[HSE06@PBE] ordered Hg0.5Zn0.5Cl2, 2D form, +3% in-plane uniaxial strain perpendicular to the shortest lattice vector: calculated E_g^dir = 3.953 eV
[HSE06@PBE] Li6S2HI (No. 5), (001) in-plane biaxial strain of +3%: calculated E_g^dir = 4.691 eV
[optB88-vdW] 1T-hafnium diselenide (No. 164): calculated E_g^dir = 1.534 eV [experiment: smallest direct gap = 2.02 eV (1T, reflectivity)]
[HSE06@PBE] ordered Mg0.5Zn0.5Ga0.5Al1.5O4 (No. 160), (0001) in-plane biaxial strain of -1.6%: calculated E_g^dir = 5.913 eV
[HSE06@PBE] ordered LiTa0.5Nb0.5O3 (No. 148), uniaxial [0001] strain of -2.4%: calculated E_g^dir = 4.864 eV
[PBE] CsRbTeI6 (F-43m): calculated E_g^dir = 1.673 eV
[GW (G₀W₀@PBE)] aluminum tantalate (AlTaO4) (No. 115): calculated E_g^dir = 4.721 eV
[LDA] ordered Ge0.9Si0.1 (No. 160), uniaxial [11-20] strain of +2%: calculated E_g^dir = 0.197 eV
[HSE06@PBE] InNO4 (No. 154), uniaxial ε_[11-20] = -3%, ε_⊥ = 0: calculated E_g^dir = 3.896 eV
[PBE] Sn2SbTaO6 (No. 87): calculated E_g^dir = 1.206 eV
[HSE06@PBE] Zr3Si3N8 (No. 146), (0001) plane strained biaxially by -4.5%, remaining dimensions unchanged: calculated E_g^dir = 4.174 eV
[LAK] ordered Ge0.125Si0.875 (No. 6): calculated E_g^dir = 0.998 eV